Simulation summary

According to r2SCAN, the trigonal Al2BPAs2 (11-20) surface (P3m1, no. 156) (slab thickness = 3.7 Å) has an electron affinity of 4.2 eV.
According to vdW-DF2, a neutral Y vacancy (next to 12 Cu, 1 Mg and 3 Y) in monoclinic MgY3Cu8 (Cm, no. 8) (simulation box of 36 atoms) has a density of states within about 0.4 eV of the Fermi level of 0.628 states/eV per atom.
At the PBEsol level, the trigonal Ni2Ga2Al (11-20) surface (P-3m1, no. 164) (slab thickness = 4.0 Å) shows a work function of 4.7 eV.
At the optB88-vdW level, the (010) surface of Mg2Rh3Si (Cmmm) (19.0 Å film) shows a density of states within about 0.2 eV of the Fermi level of 0.334 states/eV per atom.
According to PBEsol, a Pd-on-Nb substitution (3-fold site) in hexagonal perovskite Ba5Nb4O15 (1 out of 4) has a net spin moment of the cell of 1 μB and a largest spin moment on one atom of 0.252 μB.
At the PBEsol level, a (010)-oriented slab of Sc2Ni2Zn (approximately 8 Å thick, indexed in the ordered unit cell, with Co on the outermost Ni sites) shows a mean distance to the nearest neighbour of 2.407 Å, a height between the outermost atoms of 6.912 Å and a distance from a replaced site to the nearest atom of the rest of the film of 2.146 Å.
According to r2SCAN, La2ScPd4Sb3 (C222) has a density of states within about 0.4 eV of the Fermi level of 0.489 states/eV per atom.
At the PET-OMat-S (machine-learned potential) level, tetragonal ordered Zr1.5Ti0.5CuAu3 (I4mm, no. 107) shows a transverse speed of sound in a polycrystal of 1.769 km/s and an elastic Debye temperature of 227.3 K.
At the vdW-DF3-opt2 level, a Mo-on-Mg substitution in chalcopyrite magnesium silicon phosphide (6.25% Mo doping) shows a computed widest gap near the Fermi level of 0.743 eV and a computed gap between filled and empty levels of 0.410 eV. As measured, undoped MgSiP2 (chalcopyrite, I-42d) has a band gap of 2.03 eV.
According to r²SCAN+rVV10, a neutral Tl antisite on the P site in tetragonal Pt5TlP (P4/mmm, no. 123) (vs. pure elements, 28 atoms/cell) (remark: doubtful: it includes the strain energy of another functional's geometry) has a formation energy of 3.1 eV.
At the PBEsol level, a neutral Zr vacancy (3-fold site) in hexagonal Zr3C2S (P63/mmc, no. 194) (simulation box of 48 atoms) shows a density of states within about 0.4 eV of the Fermi level of 0.211 states/eV per atom.
At the r2SCAN level, the rhombohedral CrZrCN (11-20) surface (R3m, no. 160) (slab thickness = 6.3 Å) (remark: not the ground state; doubtful) shows a work function of 3.2 eV.
At the r2SCAN level, V substituting for Nb in NbGe2 (P3212) (1 in 9) shows a lattice constant a of 4.959 Å, a lattice constant c of 6.754 Å, a mean distance from the doped site to its 10 nearest neighbours of 2.756 Å and a change in volume per atom of -1.071 %.
At the r2SCAN level, orthorhombic Sc8BiSbTe6 (Immm, no. 71) shows a density of 5.850 g/cm³, a mean distance to the nearest neighbour of 2.927 Å, a lattice constant a of 8.358 Å, a lattice constant b of 8.362 Å, a lattice constant c of 11.83 Å and a mean distance from Sb to its 6 nearest neighbours of 2.881 Å.
According to optPBE-vdW, Sb substituting for Si in Ag3SiF7 (Cm) (1 in 4) (remark: doubtful: it includes the strain energy of another functional's geometry) has a substitution energy of 4.9 eV.
At the HSE06+D3(BJ) level, Ba substituting for Sr (site 2 of 2) in Sr3Bi2S4Te2 (R-3m) (1 in 9) shows a computed widest gap near the Fermi level of 1.521 eV and a computed gap between filled and empty levels of 1.521 eV.
According to HSE06, FrLiTe (P4/nmm) has a volume of 37 Å³/atom.
At the LDA level, a (001)-oriented slab of MgY2Se3 (approximately 9 Å thick, indexed in the ordered unit cell, with Lu on the outermost Y sites) shows a density of states within about 0.2 eV of the Fermi level of 0.587 states/eV per atom.
According to HSE06, tetragonal NbRu3Si2 (P4/mmm, no. 123) (remark: doubtful) has a density of states within about 0.4 eV of the Fermi level of 0.387 states/eV per atom.
According to PBEsol+DMFT, an Ag-on-Ir substitution in tetragonal MnIrPt2 (P4/mmm, no. 123) (1 out of 8) has a largest lasting moment of a d shell in the paramagnet of 3.681 μB and a largest instantaneous moment of a d shell of 3.834 μB.
According to PBEsol, a P-on-O substitution (3-fold site) in β-silver aluminate (1 out of 16) has a net spin moment of the cell of 1 μB and a largest spin moment on one atom of 0.199 μB.
According to r2SCAN, a Si-on-C substitution (site 1 of 3) in trigonal Hf5TiC3N3 (P3m1, no. 156) (1 out of 9) has a density of states within about 0.4 eV of the Fermi level of 0.252 states/eV per atom.
At the optB86b-vdW level, the (11-20) surface of Co2AgAl4 (R-3m) (7.0 Å film) (remark: doubtful: it includes the strain energy of another functional's geometry) shows a surface energy of 1.7 J/m2.
At the r2SCAN level, the orthorhombic Ag2SiS3 (100) surface (Cmc21, no. 36) (slab thickness = 17.1 Å) shows an ionization potential of 5.9 eV.
At the LDA level, the monoclinic Zr2NiSi2 (010) surface (C2/m, no. 12) (slab thickness = 3.9 Å) shows a work function of 4.4 eV.
At the PET-OMAD-S+D3(BJ) (machine-learned potential) level, monoclinic Rb2TeBr4I2 (C2/m, no. 12) shows a volume of 34 Å³/atom.
According to TM, a neutral Ba interstitial in Ba4ZnAl (P4/mmm) (24-atom cell, from the pure elements) (remark: doubtful: it includes the strain energy of another functional's geometry) has a formation energy of 0.9 eV.
According to r²SCAN+rVV10, Ni3Sn-type Ti3In has a density of states within about 0.4 eV of the Fermi level of 1.112 states/eV per atom.
At the SCAN+rVV10 level, the monoclinic BaAs2P (001) surface (C2/m, no. 12) (slab thickness = 13.5 Å) (remark: doubtful: it includes the strain energy of another functional's geometry) shows a surface energy of 0.8 J/m2.
At the LDA level, the perovskite SrIrO3 (100) surface (slab thickness = 8.4 Å) (remark: doubtful: the cells may differ in a second way, such as a distortion that only some of them made, so their differences needn't come from the stated change) shows a work function of 4.6 eV. Measurements on SrIrO3 (orthorhombic perovskite, Pnma) find a work function of 5.3 eV (film, XPS secondary electron cut-off).
At the TM level, the tetragonal Ta2WC3 (001) surface (I4/mmm, no. 139) (slab thickness = 13.2 Å) shows a density of states within about 0.2 eV of the Fermi level of 0.404 states/eV per atom.
According to LDA, monoclinic AlBiS2 (C2/m, no. 12) (remark: doubtful) has a density of states within about 0.4 eV of the Fermi level of 0.129 states/eV per atom.